First-principles data

RbKH2S2O6 (#2), 2 + 2 superlattice by DFT (LDA) (remark: doubtful: it includes the strain energy of another functional's geometry) -> formation energy -1.78 eV/atom
NbAl (#123) by DFT-r2SCAN -> formation energy -0.35 eV/atom
PdCd4Au2 (#115) by DFT-PBEsol -> density of states within about 0.4 eV of the Fermi level 0.335 states/eV per atom
LaCuHg2 (#63) by DFT-r2SCAN -> density of states within about 0.4 eV of the Fermi level 0.624 states/eV per atom
TlKCdO2 (#107) by DFT-PBEsol -> mean electron effective mass 0.99 m_e
Mg2LaSmCu4 (P-6m2), 1 + 1 superlattice by DFT-r2SCAN -> density of states within about 0.4 eV of the Fermi level 0.960 states/eV per atom, spin polarisation near the Fermi level 41.76 %, largest spin moment on one atom 5.329 μB
CuCNSe (#160) by PBEsol+D3(BJ) (remark: doubtful: it includes the strain energy of another functional's geometry) -> formation energy 0.51 eV/atom
NbMoB4 (#191), 2 + 2 superlattice by DFT-r2SCAN -> volume 9.0 Å³/atom
Cu2AlGaTe4 (#7), 2 + 2 superlattice by PET-MAD-S 1.6 (machine-learned potential) -> bulk modulus 52 GPa
Cd4CoCu3 (#123) by HSEsol -> density of states within about 0.4 eV of the Fermi level 0.229 states/eV per atom, spin polarisation near the Fermi level -7.41 %, largest spin moment on one atom 1.988 μB
Mg2CoCd3 (#166) by DFT-PBEsol -> volume 18.8 Å³/atom
β-MoB2 (R-3m) by WC (remark: doubtful: it includes the strain energy of another functional's geometry) -> formation energy -0.51 eV/atom; vs observed: MoB2 (hexagonal, P6/mmm): formation enthalpy = -96.3 kJ/mol (298 K)
TiCoB3 (#63) by DFT-HSE06 -> calculated band gap 0.00 eV
SnPbMg2Se2Te2 (#156), 2 + 2 superlattice by DFT-PBEsol -> volume 30.9 Å³/atom
Rb2Sn2AsBi (#156) by TM -> reflectance at 589 nm 42.26 %, refractive index at 589 nm 3.810, extinction coefficient at 589 nm 1.805, refractive index at 193 nm 0.778, extinction coefficient at 193 nm 1.691
CsBiS2 (#160) by r2SCAN+rVV10 (remark: doubtful: it includes the strain energy of another functional's geometry) -> formation energy -0.96 eV/atom
chalcopyrite cadmium silicon arsenide by DFT-HSE06 -> calculated band gap 1.48 eV; vs observed: band gap = 1.55 eV
indium niobate (#63) by DFT-r2SCAN -> density 5.076 g/cm³, mean distance to the nearest neighbour 1.890 Å, lattice constant a 6.014 Å, lattice constant b 8.875 Å, lattice constant c 6.662 Å, mean distance from Nb to its 4 nearest neighbours 1.855 Å
Co6NiPt (#123), 2 + 2 superlattice by DFT-r2SCAN -> formation energy -0.01 eV/atom
1T-niobium disulphide by vdW-DF -> density of states within about 0.4 eV of the Fermi level 0.544 states/eV per atom
MnVRh2 (#123), 1 + 1 superlattice by BLYP (remark: not the ground state) -> density of states within about 0.4 eV of the Fermi level 1.156 states/eV per atom, spin polarisation near the Fermi level 3.05 %, largest spin moment on one atom 3.213 μB
Ti2FeRh (#225) by DFT-PBEsol -> density of states within about 0.4 eV of the Fermi level 0.970 states/eV per atom, spin polarisation near the Fermi level 19.27 %, largest spin moment on one atom 0.747 μB, magnetocrystalline anisotropy (positive for an easy axis) 0.000 meV/atom, magnetocrystalline anisotropy per volume (positive for an easy axis) 0.000 MJ/m³, orbital moment of the most magnetic element 0.009 μB
CrFeSiGe (#129), 1 + 1 superlattice by MS-PBEl -> net magnetic moment 0.46 μB/atom
ordered Mo0.5W0.5Fe3 (#12), 2 + 2 superlattice by EAM (force field) -> volume 12.5 Å³/atom